MACE-MPA-0 (machine-learned potential) run on ZnSc2InN (space group P4/mmm) finished: volume = 16.5 Å³/atom
rVV10 run on rhombohedral Y2RuNi3 (space group R-3m) finished: volume = 16.3 Å³/atom
DFT (r2SCAN) run on tetragonal Fr2RbBiH5F (space group I4mm) finished: volume = 24.2 Å³/atom
DFT (r2SCAN) run on Mg2In2Br5Cl (space group I4/mmm) finished: volume = 28.7 Å³/atom
PET-OMat-S (machine-learned potential) run on orthorhombic GaAl3N3P (space group Amm2), 6 GPa finished: volume = 12.5 Å³/atom
DFT (r2SCAN) run on tetragonal PoGa2S4 (space group I4/m), under biaxial strain of +3.6% in the (001) plane finished: volume = 26.5 Å³/atom
MACE-MPA-0 (machine-learned potential) run on tetragonal TiNi2Al (space group I4/mmm) finished: volume = 12.7 Å³/atom
DFT (PBEsol) run on orthorhombic ScHfZr2 (space group Cmmm) finished: volume = 22.1 Å³/atom
hybrid DFT (HSE06) run on tetragonal CaCrMnP2 (space group I-4m2), under biaxial strain of -1.5% in the (100) plane finished: volume = 17.2 Å³/atom
CAM-B3LYP run on hexagonal NaO (sodium peroxide) (space group P-6m2) finished: volume = 12.4 Å³/atom [experimental value: NaO (P-62m): volume 12.48 Å³/atom (diffraction)]
SG4 run on orthorhombic Zn4GaAl (space group Pmmm) finished: volume = 15.1 Å³/atom
r²SCAN+SOC run on trigonal CsRbTeF6 (space group P3), under biaxial strain of -1% in the (0001) plane finished: volume = 18.6 Å³/atom
PET-MAD-S 1.6 (machine-learned potential) run on tetragonal Sc2NbZn (space group P4/mmm) finished: volume = 19.6 Å³/atom
GFN1-xTB (tight binding) run on In5AlP4As2 (space group P3m1), +0.8% biaxial strain in the (0001) plane finished: volume = 26.1 Å³/atom
DFT (PBEsol) run on Mg2Au4Se5S3 (space group P1) finished: volume = 20.6 Å³/atom
HSE12 run on Mg2ScPd2 (space group C2/m) finished: volume = 17.7 Å³/atom
DFT (r2SCAN) run on Sn4SiGe5 (space group Imm2) finished: volume = 27.2 Å³/atom
DFT (r2SCAN) run on orthorhombic Pb3MgS4 (space group Amm2) finished: volume = 25.4 Å³/atom
MACE-MPA-0 (machine-learned potential) run on rhombohedral Co3Al2 (space group R-3m) finished: volume = 12.7 Å³/atom
AM05 run on tetragonal Hg2SnPbAs4 (space group I-42m) finished: volume = 29.3 Å³/atom
DFT (r2SCAN) run on tetragonal NbFe2 (space group I4/mmm) finished: volume = 13.7 Å³/atom
DFT (r2SCAN) run on hexagonal CsLiS (space group P-6m2) finished: volume = 27.6 Å³/atom
DFT (r2SCAN) run on Nb4Rh4BiSb3 (space group P-43m) finished: volume = 20.1 Å³/atom
r²SCAN+rVV10 run on MnP-type nickel monosilicide, +2% uniaxial strain parallel to [100] finished: volume = 11.9 Å³/atom [experimental value: unstrained NiSi (Pnma): volume 12.15 Å³/atom (diffraction)]
HISS run on monoclinic Ba3Sr3S2Se4 (space group C2) finished: volume = 32.3 Å³/atom
HSE12s+SOC run on monoclinic YNi3ZnAl (space group P2/m) finished: volume = 14.7 Å³/atom
r²SCAN+SOC run on SrBaCu2As2 (space group P-3m1) finished: volume = 23.7 Å³/atom
SevenNet-0+D3(BJ) (machine-learned potential) run on rhombohedral HgHfCl6 (space group R-3) finished: volume = 25.4 Å³/atom
r²SCAN+SOC run on tetragonal Li2CaTiO4 (space group I-42m) finished: volume = 11.1 Å³/atom
hybrid DFT (HSE06) run on hexagonal ScAl2N3 (space group P-6m2), +0.75% uniaxial strain parallel to [1-100] finished: volume = 11.0 Å³/atom
PET-OMat-S (machine-learned potential) run on Sr2Pt3Sn (space group R-3m) finished: volume = 21.9 Å³/atom
DFT (r2SCAN) run on rhombohedral Ru2CoAl4 (space group R-3m), +2% uniaxial strain parallel to [11-20] finished: volume = 14.2 Å³/atom